Relaxed structures from a DFT study of Si on Te's site in TeO2 (P41212)

They can include metastable forms and reference structures, such as a clean host or a free molecule. Learned potentials proposed many of the starting structures, and made any amorphous part.

A periodic cell (O32SiTe15, charge -1, atomic moments summing to 0.7 μB), relaxed in r2SCAN with forces of up to 0.54 eV/Å left:
48
Lattice="-9.6885 0 0 0 -9.6885 0 -4.8443 -4.8443 7.7035" pbc="T T T"
Te -4.691 -9.542 0
Te -4.693 -4.668 0.01
Si -9.136 -9.286 0.063
O -3.084 -5.998 0.47
O -7.922 -5.945 0.493
O -3.255 -1.242 0.52
O -8.376 -1.057 0.496
O -4.072 -8.438 1.394
O -8.886 -8.329 1.364
O -9.032 -3.564 1.395
O -4.14 -3.627 1.476
Te -7.397 -7.083 1.912
Te -2.514 -7.124 1.875
Te -7.575 -2.158 1.852
Te -2.589 -2.237 1.966
O -6.223 -10.259 2.396
O -10.936 -5.47 2.44
O -6.049 -5.433 2.384
O -11.087 -10.312 2.543
O -8.649 -11.419 3.311
O -3.799 -11.436 3.318
O -3.638 -6.611 3.269
O -8.488 -6.514 3.345
Te -5.066 -9.79 3.826
Te -4.954 -4.978 3.837
Te -9.858 -9.782 3.86
Te -9.818 -4.93 3.853
O -6.687 -8.569 4.403
O -11.446 -8.463 4.379
O -6.537 -3.746 4.358
O -11.406 -3.608 4.38
O -5.429 -6.277 5.107
O -5.512 -10.919 5.252
O -10.321 -10.844 5.323
O -10.365 -6.064 5.253
Te -11.95 -12.21 5.832
Te -11.996 -7.341 5.774
Te -7.073 -7.329 5.777
Te -6.886 -12.471 5.975
O -13.285 -8.952 6.261
O -8.466 -8.855 6.329
O -8.413 -4.221 6.273
O -13.145 -13.707 6.427
O -10.761 -12.696 7.218
O -5.997 -7.954 7.193
O -10.929 -7.865 7.235
O -5.853 -14.146 7.393
Te -14.404 -9.518 7.664
